compound	space group	case	functional	remark	result	experimental value
Y4PAsBiSb	P2/m	-	MACE-MPA-0 (machine-learned potential)	-	lowest zone-center optical phonon frequency (negative if imaginary) 61.54 cm-1	-
LiFeF4 (lithium iron fluoride)	Cmmm	-0.8% uniaxial strain along [100]	hybrid DFT (HSE06)	-	net magnetic moment μ 0.00 μB per atom	-
HfTaNi4Si4 (hafnium tantalum nickel silicide)	Cmmm	-	DFT (r2SCAN)	-	lowest zone-center optical phonon frequency (negative if imaginary) 98.31 cm-1	-
Ca-Mg-Cd-Ga compound Ca6MgCd3Ga2	I4mm	-	DFT (LDA)	-	DOS near E_F (about ±0.4 eV) 0.599 states/eV per atom	-
Al2In3P2As3	R3m	-	DFT (r2SCAN)	-	lowest zone-center optical phonon frequency (negative if imaginary) 37.26 cm-1	-
Li3SbSe4	I-42m	on the lattice of Li3SbS4	PBEsol+SOC	-	calculated direct band gap 1.397 eV	-
BaMg2SeS2	Immm	-	DFT (r2SCAN)	-	electron effective mass m* 0.43 m₀	-
CaSiF6	R-3	-	DD-RSH-CAM	-	calculated E_g 15.33 eV	-
Mg2NiO3 (magnesium nickel oxide)	Immm	-0.5% uniaxial strain along [100]	PBEsol+U	-	net magnetic moment μ 0.00 μB per atom	-
Mg5Cd3S6Se2	P3m1	-	MACE-MPA-0 (machine-learned potential)	-	average volume per atom 25.3 Å³/atom	-
Al2InP2Sb	Imm2	-	DFT (PBEsol)	doubtful: the gap is so narrow that the bands may be inverted	directionally averaged hole effective mass (harmonic mean) 0.390 m₀	-
MgCdHg2Se4 (magnesium cadmium mercury selenide)	Pm	-	hybrid DFT (HSE06)	-	calculated direct band gap 1.081 eV	-
Hg3SnSeTe3	P4/mmm	-	hybrid DFT (HSE06)	-	calculated E_g 0.00 eV	-
Hf2Ti2C	P-3m1	-	HSEsol	-	calculated E_g 0.00 eV	-
Ca4NPTe	Cmcm	-	DFT (PBEsol)	-	enthalpy of formation -1.27 eV/atom	-
CaCu2O3 (calcium copper oxide)	Cmmm	-	r2SCAN-L	-	DOS near E_F (about ±0.2 eV) 0.351 states/eV per atom	-
MgCdTe2 (magnesium cadmium telluride)	Pmc2_1	-	optB88-vdW	doubtful: it includes the strain energy of another functional's geometry	enthalpy of formation -0.67 eV/atom	-
D019 SnFe3	-	-	DFT (LDA)	-	average volume per atom 12.7 Å³/atom	volume 13.98 Å³/atom (diffraction)
CaAg2O4 (calcium silver oxide)	I4_1/a	-	DFT (r2SCAN)	-	a 5.938 Å; lattice constant c 10.06 Å; crystallographic density D_x 5.990 g/cm^3; nearest-neighbor distance averaged over all atoms 2.064 Å	-
Hf3TeSe8	R-3m	-	r2SCAN+rVV10	-	electron effective mass m* 0.47 m₀	-
YNiHgGe2	I-4m2	+1.5% biaxial strain in the (001) plane	MACE-MPA-0 (machine-learned potential)	-	lowest zone-center optical phonon frequency (negative if imaginary) -52.05 cm-1	-
Sc-Zr-Ti-Bi compound ScZrTi2Bi2	I4mm	-	MACE-MPA-0 (machine-learned potential)	-	lowest zone-center optical phonon frequency (negative if imaginary) 67.04 cm-1	-
Ba3SrTa2O9	P-3m1	-	vdW-DF	-	average volume per atom 16.4 Å³/atom	Ba3SrTa2O9 (P63/mmc): volume 16.34 Å³/atom (diffraction)
Ba2TaSnO6 (barium tantalum tin oxide)	P4/mmm	-1.5% uniaxial strain along [110]	HISS	-	average volume per atom 13.9 Å³/atom	-